Calculated properties

| compound | space group | case | theory | remark | result | measured |
|---|---|---|---|---|---|---|
| Zr2NbCo2 | Immm | - | r2SCAN | - | distance from cobalt to the furthest atom in its first coordination sphere 2.463 Å | - |
| Zr3In2Si | P4/mmm | - | HSEsol | - | mean atomic volume 19.9 Å^3/atom | - |
| Hf3Cu2Zn | P4/mmm | - | PBEsol | - | magnetic moment 0.12 Bohr magnetons per atom | - |
| Na2AlI3 | Immm | - | PBEsol | - | hole effective mass (harmonic mean over directions) 0.408 mₑ; Voigt–Reuss–Hill shear modulus 8.24 GPa; VRH-averaged elastic modulus E 21.45 GPa; Poisson's ratio ν_H in the Hill approximation 0.302; longitudinal acoustic velocity (polycrystalline average) 2.780 km/s | - |
| IGZO (InGaZnO4) | R3m | (10-10) biaxial strain, ε_∥ = +1%, ε_⊥ = 0 | r2SCAN | - | ΔE vs. the undeformed cell 2.641 meV/atom; ⟨σ_∥⟩ (tension positive) 3.799 GPa | - |
| manganese diselenide (MnSe2) | P6_3/mmc | - | r2SCAN+SOC | not the ground state | maximum site-projected spin moment 3.531 Bohr magnetons; largest magnitude of the atomic orbital moment μ_L 0.025 Bohr magnetons | MnSe2 (cubic, Pa-3): ordered moment = 5 μB (for Mn, 4.2 K) |
| tetragonal barium peroxide | - | +1.5% strain along the [001] axis, no transverse cell relaxation | r2SCAN | - | ΔE vs. the undeformed cell 1.518 meV/atom; uniaxial normal stress (compression negative) 1.874 GPa | - |
| Hf2WIn | P4/mmm | - | r2SCAN | - | phonon-induced electrical resistivity parallel to the basal plane at room temperature 25.63 μΩ·cm; phonon-limited resistivity along the c axis at room temperature 35.26 μΩ·cm; electron-phonon mass enhancement parameter λ 0.425; electron mean free path at room temperature 6.840 nm | - |
| TcPd2PtO6 | Cmmm | - | HSE06 | - | formation energy per atom -0.46 eV atom⁻¹ | - |
| Lu2Rh2Sb | Immm | - | r2SCAN | - | calculated density 11.18 g/cm^3; nearest-neighbor distance averaged over all atoms 2.730 Å; lattice constant a 4.367 Å; cell length b 5.722 Å; c 8.052 Å; average Lu-site bond length (15 nearest neighbors) 3.257 Å | - |
| AgIn3P2Te2 | P-4m2 | - | r2SCAN | without LO-TO splitting | maximum zone-center phonon frequency (no LO-TO splitting) 306 cm^-1 | - |
| Sr4AsBiO | I4mm | - | DD-r2SCANH | - | calculated direct band gap 2.150 eV | - |
| Sc2TaRu3Si3 | Amm2 | - | PBEsol | - | calculated bandgap 0.00 eV | - |
| monoclinic tungsten diphosphide | - | [100] axis strained uniaxially by +3% | HSE06 | - | calculated bandgap 0.00 eV | unstrained WP2 (Cmc21): band gap = 0 eV (a metal, no gap) |
| Ti5Ir | Cmmm | - | r2SCAN+SOC | - | formation energy per atom -0.37 eV atom⁻¹ | - |
| WNi2Cu | P4/mmm | - | PBEsol | - | lowest optical-branch frequency at the BZ center (negative for an imaginary mode) 135.2 cm^-1; phonon-induced electrical resistivity parallel to the basal plane at room temperature 8.839 μΩ·cm; phonon-limited resistivity along the c axis at room temperature 9.199 μΩ·cm; electron-phonon mass enhancement parameter λ 0.219; electron mean free path at room temperature 11.28 nm | - |
| CsZn4BiAs2 | P4/mmm | at 1.5 GPa | PBEsol | - | mean atomic volume 23.4 Å^3/atom | - |
| InGa4P5 | R3m | - | GFN1-xTB (tight binding) | - | Voigt–Reuss–Hill shear modulus 37.10 GPa; VRH-averaged elastic modulus E 94.75 GPa; second-order elastic constant C11 123.8 GPa; second-order elastic constant C12 44.92 GPa; second-order elastic constant C13 39.54 GPa; second-order elastic constant C33 141.7 GPa | - |
| MgAl2Se4 | I-4 | - | vdW-DF3-opt2 | - | mean atomic volume 25.3 Å^3/atom | - |
| BaMnSb | P4/nmm | - | SevenNet-0 (machine-learned potential) | not the ground state | second-order elastic constant C44 13.53 GPa; Poisson's ratio ν_H in the Hill approximation 0.309; longitudinal acoustic velocity (polycrystalline average) 3.081 km/s; isotropic aggregate V_S 1.620 km/s; θ_D^el 172.6 K | - |
| AuZn2Al | I-4m2 | - | PBEsol | - | lowest optical-branch frequency at the BZ center (negative for an imaginary mode) 100.2 cm^-1 | - |
| TiCoCuGa | F-43m | at 4 gigapascals | PBEsol | - | average DOS within approximately ±0.2 eV of the Fermi level 0.892 states/eV per atom; average v_F 2.435 10⁵ m/s | - |
| RuIr3 | Pm-3m | - | r2SCAN | - | calculated density 20.07 g/cm^3; nearest-neighbor distance averaged over all atoms 2.706 Å; lattice constant a 3.827 Å; smallest separation between any ruthenium atom and another atom 2.706 Å | - |
| AgInSnTe4 | I-4 | - | SCAN+rVV10 | - | average electron effective mass 0.08 mₑ | - |